| formula | symmetry | system | theory | remark | magnetic moment [μ_B/atom] | measured |
|---|---|---|---|---|---|---|
| AlCo₆Mo | P-6m2, No. 187 | +1.6% (11-20) biaxial strain | revPBE | - | 0.63 | - |
| chromium mononitride (CrN) | I4/mmm, No. 139 | +2.4% (100) biaxial strain | SCAN | - | 0.00 | - |
| Co₇Cu | C2/m, No. 12 | -1% [001] uniaxial strain | PBEsol | - | 1.42 | - |
| Pb2MnNbO6 | P21/m | - | PBE+U | - | 0.40 | - |
| AlCoRhTi | Pmmm, No. 47 | - | LDA (VWN) | - | 0.06 | - |
| BFeV | P-62m, No. 189 | - | MS2 | doubtful | 0.21 | - |
| RhCo | R-3m | -1% biaxial strain in the (11-20) plane | PBEsol | - | 0.87 | - |
| Co₃Ni₃Sb₂ | P4mm, No. 99 | uniaxial [100] strain of +1%, laterally clamped | PBEsol | - | 0.15 | - |
| Al₁₅AuFe₄La₅ | I4mm, No. 107 | - | PBE | - | 0.00 | - |
| BaGdZn | Pnma | - | PBE+U | - | 2.64 | - |
| Lu2FeAlO6 | I4/m | - | PBEsol | not the ground state | 0.31 | - |
| Fe₃Pt₂ | C2/m, No. 12 | with the lattice vectors of Mn₂Fe₃ | PBE | - | 1.30 | - |
| Mn₉Ni₃O₁₆ | C2, No. 5 | - | r2SCAN | - | 0.11 | - |
| CrNbS2O10 | P4 | - | PBE | - | 0.19 | - |
| SrCaVO4 | I4mm | -2.4% uniaxial strain along [001] | PBEsol | - | 0.10 | - |
| Cr2PCl | R3m | - | SCAN | - | 2.00 | - |
| Ir₃O₆V | R3, No. 146 | - | LDA | - | 0.20 | - |
| BaMn9As5 | P63/mmc | - | PBE | - | 1.25 | - |
| Mn₂PbSb | P-6m2, No. 187 | +1% (0001) biaxial strain | MS2 | - | 1.72 | - |
| CoFe₂ | Fmmm, No. 69 | -2% (001) biaxial strain | PBE | - | 2.28 | - |
| MnFe5Ni6 | P4/mmm | -3% biaxial strain in the (001) plane | PBEsol | - | 1.33 | - |
| B2 AlNi | Pm-3m | on the lattice of AlCu | optB88-vdW | - | 0.00 | - |
| HfV | P-6m2, No. 187 | - | PW91 | - | 0.59 | - |
| CrN₂W | P-6m2, No. 187 | - | rSCAN | doubtful | 0.43 | - |
| Ga₁₆Hf₆Ni₇ | Fm-3m, No. 225 | - | PBE | - | 0.00 | - |
| CrRuO3 | R3c | - | PBE | not the ground state | 0.00 | - |
| Fe₆GaSb | P-6m2, No. 187 | antiferromagnetic order between adjacent (0001) planes | PBE | - | 0.03 | - |
| iron monosilicide (FeSi) | P6₃/mmc, No. 194 | wurtzite-type initial configuration | PBE | - | 0.00 | FeSi (phase not stated): saturation moment per atom 0.1 μB (5 K, disordered alloy, per Fe atom, magnetisation measurements) |
| Gd₇Li₄Si₁₀Zn₄ | Cmmm, No. 65 | - | PBE+U | - | 2.00 | - |
| FeCoPdNi | Pmmm | - | PW91 | - | 1.42 | Fe0.25Co0.25Ni0.25Pd0.25 (alloy, Fm-3m): saturation moment per atom 1.478 μB (magnetization isotherm at 50 K) |
| olivine lithium iron arsenate | - | - | rSCAN | not the ground state | 0.57 | - |
| FeMnPd₆ | P4/mmm, No. 123 | - | PBEsol | - | 1.09 | - |